DFT results

Task: estimate the HSE06 result for cesium potassium zinc phosphide (Cs₂K₂ZnP₂) (R3̄m).
Answer: calculated band gap 1.7 eV

Task: estimate the PBEsol, Reuss's bound at 300 K result for hexagonal molybdenum monophosphide.
Answer: Reuss bulk modulus at 300 K by PBEsol 227 GPa
As measured, it has a bulk modulus of 213 GPa (WC-type hexagonal, powder, 300 K, high-pressure synchrotron XRD).

Q: What does r²SCAN+rVV10 with independent particles and G0W0's gap give for thoreaulite (SnTa₂O₆) (gap: G0W0, wavelength: 589, thickness: 500)?
A: The spread of the onset of absorption between polarisations is 0.24 eV, the absorption coefficient at 589 nm is 0.00 per μm, the electronic permittivity by independent particles is 5.01 and the Abbe number is 22.7.

Q: What does r2SCAN give for NaSiO (P3̄m1)?
A: The volume is 15 Å³ per atom.

Q: What does r2SCAN give for holmium copper tin chloride (HoCuSnCl₆) (P3)?
A: The density is 3.74 g/cm³ and the energy above competing phases is 41 meV/atom.

Task: estimate the r²SCAN+rVV10 result for beta-InCl (Cmcm) (gap: HSE06, wavelength: 589, thickness: 500).
Answer: calculated Kane energy of the transition across the least direct gap 0.40 eV

Q: What does r²SCAN+rVV10 give for silver tantalum sulfide (AgTaS₂) (P6₃/mmc)?
A: The energy of formation is -0.9 eV per atom.

Q: What does r2SCAN give for yttrium iridium germanide (Y₃Ir₂Ge₃) (Cmcm)?
A: The spin polarisation of the current, negative for the minority spin is 0.0 %, the lowest plasma frequency of any direction is 2.35 eV, the highest plasma frequency of any direction is 3.97 eV, the resistivity times mean free path is 25.7 10⁻¹⁶ Ω m², the resistivity times mean free path, along the best axis is 16.8 10⁻¹⁶ Ω m² and the resistivity times mean free path, along the worst axis is 35.7 10⁻¹⁶ Ω m².

Q: What does perturbation theory for the dielectric response (r²SCAN) give for vacancy-ordered double perovskite rubidium hexabromostannate(IV) (Fm3̄m)?
A: The electronic permittivity behind the polarons is 3.36.

Task: estimate the r²SCAN+rVV10 result for the La-Ac compound LaAc₄ (P6₃/mmc).
Answer: calculated band gap 0.0 eV

Task: estimate the HSE06 result for francium magnesium fluoride (FrMgF₃) (Pm3̄m).
Answer: calculated band gap 7.8 eV

Task: estimate the anisotropic Eliashberg theory in PBEsol result for the Ba-Sr-Au compound BaSr₂Au (R3̄m).
Answer: superconducting temperature by anisotropic Eliashberg theory 0.0 K

Q: What does r2SCAN give for the La-Ir-Pt compound La₂Ir₃Pt (R3̄m)?
A: The volume is 19 Å³ per atom.

Task: estimate the r2SCAN result for NbBO₄ (I4̄).
Answer: density 2.62 g/cm³ and cohesive energy 6.63 eV/atom
In the lab, NbBO4 (zircon type, I41/amd) shows a density of 5.27 g/cm³ (X-ray density).

Q: What does r²SCAN+rVV10 give for CdTaVO6 (Cm)?
A: The volume is 12 Å³ per atom.

Q: What does r2SCAN give for vanadium manganese boride (VMn₂B₄) (Immm)?
A: The volume is 8 Å³ per atom.

Task: estimate the r²SCAN+rVV10 result for indium gallium selenide (InGa₃Se₄) (R3m) (gap: HSE06, wavelength: 589, thickness: 500).
Answer: calculated Kane energy of the transition across the least direct gap 2.73 eV

Q: What does r²SCAN+rVV10 give for double perovskite Ba₂ScNbO₆ (Fm3̄m)?
A: The density is 6.10 g/cm³, the energy above competing phases is -93 meV/atom and the cohesive energy is 6.75 eV/atom.

Q: What does r²SCAN+rVV10 give for CaHg2O2 (R-3m)?
A: The density is 8.22 g/cm³, the energy above competing phases is 37 meV/atom and the cohesive energy is 3.41 eV/atom.

Q: What does r2SCAN give for Mo₂ReAlSi₃B₂ (Amm2)?
A: The density is 8.00 g/cm³, the cohesive energy is 5.76 eV/atom and the states at Fermi level is 0.395 per eV per atom.

Q: What does HSE06 give for SrVO3F (Pnma)?
A: The calculated least direct gap is 4.55 eV.

Q: What does r2SCAN give for sodium silver yttrium sulfide (NaAgY₂S₄) (P2/m)?
A: The static permittivity is 24.

Task: estimate the r²SCAN+rVV10, from the optical spectrum result for Ac₂BiSbO₂ (P4̄m2).
Answer: plasma energy of the free electrons 4.41 eV

Q: What does r2SCAN give for Cs4CaMg3F12 (R-3m) (remark: without LO-TO splitting)?
A: The top optical phonon is 547 cm⁻¹.